Calculations on a neutral Te antisite on the Ti site in ZrTiSe3Te (P3m1) (calculated in a cell of 54 atoms) with HSE06+D3(BJ) yield an average DOS within approximately ±0.4 eV of the Fermi level of 0.145 states/eV per atom. Calculations on FGT (P6_3/mmc) with rVV10 yield a net spin moment of 1.07 μ_B/atom. In the lab, it shows a saturation moment per atom of 0.7391 μB (2 K, vibrating-sample magnetometry). Calculations on substitutional Si on the Ga site (5-fold site) in Ba2CuGa3Al4 (C222) (substitution level 1/9) with HSEsol yield an average DOS within approximately ±0.4 eV of the Fermi level of 0.281 states/eV per atom. Calculations on K2MnHgCl6 (P-1) with HSE06 (remark: not the ground state) yield a net spin moment of 0.50 μ_B/atom. With PET-OMat-S (machine-learned potential), we obtain for the Mg2Au3Ag4(100) surface (C2/m) (8.7 Å thick film) a surface energy γ of 0.96 J m-2. With HSEsol, we obtain for the CrCu8(001) surface (I4/mmm) (7.3 Å thick film) an electron work function of 4.32 eV. With LDA, we obtain for the zinc orthostannate(110) surface (Cmmm) (14.4 Å thick film) a VBM depth below vacuum of 6.91 eV. In experiments on Zn2SnO4 (Fd-3m), the ionisation energy is 7.94 eV. With PBEsol, we obtain for La2GaN3 (C2/c) a cell volume per atom of 15.2 Å³/atom. With r2SCAN+SOC, we obtain for a neutral Al antisite on the Au site (12-fold site) in Au3Al2 (R-3m) (Au-rich limit, 35-atom supercell) (remark: doubtful: it includes the strain energy of another functional's geometry) a defect formation energy of 0.70 eV. With rev-vdW-DF2, we obtain for Ir substituting for Ta in Ta2O5 (Cmmm) (1 in 8) (remark: doubtful: it includes the strain energy of another functional's geometry) a substitution energy E_sub of 8.94 eV. With rVV10, we obtain for a neutral Te vacancy (site 1 of 3) in Hf5Se7Te3 (Cm) (calculated in a cell of 30 atoms) an average DOS within approximately ±0.4 eV of the Fermi level of 0.387 states/eV per atom. Calculations on a neutral Ga vacancy (site 3 of 3) in Ga3Al2N4P (Cm) (calculated in a cell of 30 atoms) with HSE06 yield a computed widest band gap in the vicinity of the Fermi level of 0.850 eV, a computed HOMO-LUMO gap of 0.850 eV and a total magnetization of the cell of 1 μ_B. Calculations on substitutional In on the Sn site in Ni6SnSe2 (Cm) (substitution level 1/4) with PET-OMat-S (machine-learned potential) yield a substitution energy E_sub of 0.38 eV. With r2SCAN+SOC, we obtain for Sc substituting for Hf (site 2 of 2) in Hf2Ta3VC6 (P3m1) (1 in 8) (remark: doubtful: it includes the strain energy of another functional's geometry) a substitution energy E_sub of 0.20 eV. Calculations on a neutral Ti vacancy in Ti2Pt2Pd (P4/mbm) (30-atom cell, from the pure elements) with LDA (remark: doubtful: it includes the strain energy of another functional's geometry) yield a defect formation energy of 3.59 eV. Calculations on Ti3Mo2C5 (C2/m) with PBEsol yield a transverse acoustic velocity v_T in polycrystalline form of 5.702 km/s and a Debye characteristic temperature from elastic data of 874.1 K. With PBEsol, we obtain for IrRh2Co4 (C2/m) a net spin moment of 1.02 μ_B/atom. With HSE06, we obtain for Sc3InN4 (C2/c) a computed band gap of 2.14 eV. Calculations on a neutral S vacancy in a sheet of NiTeS (36-atom supercell, referenced to the pure elements) with r2SCAN+rVV10 yield a defect formation energy of 0.47 eV. With r2SCAN, we obtain for Ti2CoGa (P4/mmm) an average DOS within approximately ±0.4 eV of the Fermi level of 0.939 states/eV per atom. Calculations on the PtNiO2(11-20) surface (R-3m) (8.5 Å thick film) with N12 (remark: not the ground state) yield an average DOS within approximately ±0.2 eV of the Fermi level of 0.636 states/eV per atom, a spin polarization near E_F of 36.70 % and a largest local magnetic moment (spin contribution) of 0.886 μ_B. Calculations on Y substituting for Zr (next to 4 Co and 3 Ni) in Zr4CoNi3 (Pmm2) (1 in 16) with PBEsol yield an average DOS within approximately ±0.4 eV of the Fermi level of 0.812 states/eV per atom. With HSE06, we obtain for the neutral H interstitial in Sc5Ir3 (P6_3/mcm) (calculated in a cell of 32 atoms) an average DOS within approximately ±0.4 eV of the Fermi level of 0.582 states/eV per atom. With r2SCAN, we obtain for substitutional P on the Se site in zinc selenide (P4_2/mnm) (substitution level 1/16) a substitution energy E_sub of 2.20 eV. Calculations on the (10-10) surface of ZrNiAuAl (P-3m1) (11.0 Å film) with r2SCAN+SOC (remark: doubtful: it includes the strain energy of another functional's geometry) yield a surface energy γ of 2.20 J m-2. Calculations on Fe4Pt3Ni (P4/mmm) with r2SCAN yield an average DOS within approximately ±0.4 eV of the Fermi level of 0.665 states/eV per atom, a spin polarization near E_F of -58.17 % and a largest local magnetic moment (spin contribution) of 3.258 μ_B. Calculations on a neutral Al antisite on the Sc site (site 4 of 4) in Y3Sc4AlN8 (P2) (calculated in a cell of 32 atoms) with GW (G0W0@r2SCAN) yield a computed widest band gap in the vicinity of the Fermi level of 1.117 eV and a computed HOMO-LUMO gap of 1.117 eV. Calculations on BiAuF6 (Immm) with PET-MAD-S 1.6 (machine-learned potential) (remark: doubtful: it relaxed to a cell whose proportions differ from the given one's by over 8%) yield a cell volume per atom of 21.3 Å³/atom. Calculations on CoPt2O6 (P-31m) with r2SCAN yield an average DOS within approximately ±0.2 eV of the Fermi level of 0.326 states/eV per atom, a spin polarization near E_F of -88.73 % and a largest local magnetic moment (spin contribution) of 2.909 μ_B. With r2SCAN, we obtain for the PdNi3(110) surface (P4/mmm) (7.3 Å thick film) a net spin moment of 0.66 μ_B/atom. Calculations on Pt4Au3 (R-3m) with EAM (force field) yield a c44 of 24.07 GPa and a Voigt-Reuss-Hill Poisson ratio ν_VRH of 0.416. Calculations on the BiAlO3(001) surface (Pcca) (14.7 Å thick film) with HSE06 yield an average distance from each atom to its closest neighbor of 1.841 angstrom, a slab thickness between the outermost nuclei of 12.89 angstrom and a smallest interatomic separation of 1.706 angstrom.